First-principles data

## GaAlP2 [P-4m2, #115]
DFT (LDA) results
remark: doubtful
average electron effective mass: 0.34 mₑ

## 3C-SiC
DFT-PBE results
orientationally averaged effective hole mass (harmonic average): 0.486 mₑ
measured: hole mass 0.45 m_e (3C)

## TaW2Nb [F-43m], on the lattice of TaW2Mo
DFT-PBE results
calculated bandgap: 0.0 eV

## BaAlGa [P-6m2, #187]
PET-OMAD-S (machine-learned potential) results
remark: without LO-TO splitting
maximum zone-center phonon frequency (no LO-TO splitting): 260 cm⁻¹

## NaLuS2 [C2/m, #12]
PET-OMAD-S (machine-learned potential) results
Debye temperature from elastic constants: 268.8 K

## c-BAs, +3% biaxial strain in the (001) plane, other dimensions held
PBE+D3(BJ) results
average electron effective mass: 0.30 mₑ

## antifluorite Li2Te [Fm-3m]
PET-OMAD-S (machine-learned potential) results
cell volume per atom: 22 Å³/atom
measured: volume 22.93 Å³/atom (diffraction)

## SrGaSiH [P3m1], -2% biaxial strain in the (0001) plane
DFT-PBEsol results
average electron effective mass: 0.31 mₑ

## LaI3 [P63/m, #176]
DFT-PBE results
VRH shear modulus G: 7.14 GPa
Young's modulus E in the Hill approximation: 18.29 GPa
elastic stiffness c11: 16.68 GPa
elastic stiffness c12: 8.58 GPa
elastic stiffness c13: 19.68 GPa

## LuRh3B [Pm-3m, #221]
DFT-PBE results
density of states within about 0.2 eV of the Fermi energy: 0.704 states/eV per atom

## zinc-blende HgSe
DFT-HSE06 results
calculated bandgap: 0.0 eV
measured: band gap 0.0 eV (zero-gap material)

## K4BeSb2 [R-3m, #166]
PET-OMat-S (machine-learned potential) results
cell volume per atom: 41 Å³/atom

## rock-salt SrO
DFT-PBEsol results
cell volume per atom: 17 Å³/atom
measured: volume 14.99 Å³/atom (diffraction)

## MgCd2S3 [I-4m2, #119], on the lattice of MgZn2S3
HSE06@PBE results
calculated bandgap: 3.2 eV

## In3P2Sb [I-4m2, #119]
PET-OMAD-S (machine-learned potential) results
bulk modulus B_0: 54 GPa

## alpha-GeTe, at 1 GPa
DFT-r2SCAN results
lattice constant a: 4.167 Å
lattice parameter c: 10.81 Å
density ρ: 6.136 g cm⁻³
mean distance to the closest neighbouring atom: 2.808 Å
shortest center-to-vertex distance in the Te coordination polyhedron: 2.808 Å
first-shell Te bond distance (max.): 3.230 Å
measured: GeTe (R3m) at ambient pressure: density 6.14 g/cm³; GeTe (rhombohedral, R3m) at ambient pressure: a = 4.156, c = 10.663 Å